First-principles data

Crystal & Space group & System & Method & Remark & Result & observed \\
\hline
Ti$_2$NbN$_3$ & P$\bar{3}$m1, no. 164 & - & PBE & - & density of states within about 0.2 eV of the Fermi level 0.452 states/eV per atom & - \\
Ru$_2$O$_3$ (ruthenium(III) oxide) & C2/c, no. 15 & - & r2SCAN & doubtful: it includes the strain energy of another functional's geometry & formation energy -0.9 eV per atom & - \\
PbSnPF & Amm2, no. 38 & 2 GPa & PW91 & - & density of states within about 0.2 eV of the Fermi level 0.246 states/eV per atom; mean Fermi velocity 5.615 10⁵ m/s & - \\
PbGeSSe & R3m, no. 160 & - & B3LYP & - & calculated band gap 1.0 eV & - \\
GaVO4 & Cmmm & - & LAK & doubtful: it includes the strain energy of another functional's geometry & formation energy -2.3 eV per atom & - \\
BaPbF$_6$ (barium hexafluoroplumbate) & R$\bar{3}$m, no. 166 & - & PBEsol & - & formation energy -2.7 eV per atom & - \\
SiP (silicon phosphide) & - & 2D form & LAK & - & hole mass (harmonic mean over directions) 1.549 m_e & - \\
cubic BAs & F-43m & - & GW (G0W0@PBE) & - & calculated smallest direct gap 4.107 eV & smallest direct gap = 4.12 eV (zinc blende, 300 K, spectroscopic ellipsometry) \\
La$_3$AlP & Pm$\bar{3}$m, no. 221 & - & PBE & - & density of states within about 0.2 eV of the Fermi level 0.655 states/eV per atom; shear modulus (Hill average) 28.37 GPa; Young's modulus (Hill average) 71.18 GPa; elastic constant C11 126.5 GPa; elastic constant C12 9.22 GPa; elastic constant C44 16.63 GPa & - \\
PdAu$_2$Cu$_3$Sn$_2$ & Pm, no. 6 & - & revTPSS & - & density of states within about 0.2 eV of the Fermi level 0.289 states/eV per atom & - \\
YScInN$_3$ & P3m1, no. 156 & shear strain of +3.6% between the [11$\bar{2}$0] and [0001] directions & PET-OMat-S (machine-learned potential) & without LO-TO splitting & highest zone-center phonon 577 cm⁻¹ & - \\
CuCo$_2$O$_2$S$_2$ & Imma, no. 74 & ε_[001] = +0.5%, uniaxial & SevenNet-0 (machine-learned potential) & doubtful: it relaxed to a cell whose proportions differ from the given one's by over 8% & energy relative to the unstrained cell 0.112 meV/atom; uniaxial stress, positive in tension 0.604 GPa & - \\
ordered InP$_{0.125}$As$_{0.875}$ & I$\bar{4}$2m, no. 121 & 0.5 GPa & MACE-MPA-0+D3(BJ) (machine-learned potential) & - & volume 28 Å³ per atom & - \\
CuAl$_3$ & C2/m, no. 12 & - & optB88-vdW & - & formation energy -0.1 eV per atom & - \\
SnGeSSe$_3$ & P3m1, no. 156 & ε_[1$\bar{1}$00] = +1%, uniaxial & r2SCAN+D3(BJ) & - & calculated smallest direct gap 0.799 eV & - \\
PbGeSi$_{14}$ & P$\bar{4}$2m, no. 111 & (100) biaxial strain, ε = +1% & PBEsol & - & energy relative to the unstrained cell 1.772 meV/atom; mean in-plane stress, positive in tension 1.401 GPa & - \\
Sc$_2$Ga$_2$Al$_3$N$_7$ & Cm, no. 8 & (001) biaxial strain, ε = -2.4% & PBEsol & - & energy relative to the unstrained cell 17.66 meV/atom; mean in-plane stress, positive in tension -12.77 GPa & - \\
GaAl$_2$Sb$_3$ & P3m1, no. 156 & - & PBE+D3(BJ) & - & bulk modulus 52 GPa & - \\
CsSrCl$_3$ (cesium strontium chloride) & Cmcm, no. 63 & (100) biaxial strain, ε = +1.5% & PBEsol & - & hole mass (harmonic mean over directions) 1.766 m_e; energy relative to the unstrained cell 1.140 meV/atom; mean in-plane stress, positive in tension 0.646 GPa & - \\
B11 ZrAg & P4/nmm & - & EAM (force field) & doubtful: it relaxed to a cell whose proportions differ from the given one's by over 8% & volume 20 Å³ per atom & volume = 19.85 Å³/atom (diffraction) \\
ZnSnO$_2$ & P4mm, no. 99 & - & r2SCAN & - & electron effective mass 0.50 electron masses & - \\
SnSiGe2 & Pm & -1.5% biaxial strain in the (100) plane & GFN1-xTB (tight binding) & - & energy relative to the unstrained cell 4.218 meV/atom; mean in-plane stress, positive in tension -1.669 GPa & - \\
ordered Hg$_{0.5}$Zn$_{0.5}$S & P3m1, no. 156 & (10$\bar{1}$0) biaxial strain, ε = +0.5% & Stillinger-Weber (force field) & without LO-TO splitting & highest zone-center phonon 447 cm⁻¹ & - \\
Ge15Si & P3m1 & -2.4% biaxial strain in the (0001) plane & Tersoff (force field) & - & energy relative to the unstrained cell 15.98 meV/atom; mean in-plane stress, positive in tension -4.883 GPa & - \\